DFT results

crystal  space group  system  measured  method  remark  result
Ni<sub>6</sub>FeMn  P4/mmm, no. 123  (110) biaxial strain, ε<sub>∥</sub> = +2.4%, ε<sub>⊥</sub> = 0  -  PW91  -  net magnetic moment 1.25 μB/atom
LaSb<sub>3</sub>O<sub>8</sub>  Cm, no. 8  -  -  WC  doubtful: it includes the strain energy of another functional's geometry  formation energy -1.80 eV/atom
Cd<sub>3</sub>ZnS<sub>4</sub>  Pm, no. 6  P1-ordered, unlike-pair fraction 42%  -  r²SCAN  -  formation energy -0.83 eV/atom
GaInTe<sub>2</sub>  P-6m2, no. 187  -  -  vdW-DF-cx  -  volume 33.0 Å³/atom
CdSe  P-6m2  -  CdSe (P63mc): volume 28.05 Å³/atom (diffraction)  LDA  -  volume 22.1 Å³/atom
NiCo<sub>5</sub>Fe<sub>6</sub>  Cmmm, no. 65  -  -  PBEsol  -  net magnetic moment 2.14 μB/atom
Zn<sub>5</sub>CdS<sub>6</sub>  Cm, no. 8  +2.4% biaxial strain parallel to (100)  -  PET-OMat-S (machine-learned potential)  -  energy relative to the unstrained cell 8.542 meV/atom; mean in-plane stress, positive in tension 2.649 GPa
In<sub>2</sub>Mn<sub>3</sub>Re<sub>3</sub>C<sub>2</sub>  Pmmm, no. 47  -  -  PBEsol  not the ground state  lowest optical phonon at the zone centre (negative if imaginary) 70.44 cm⁻¹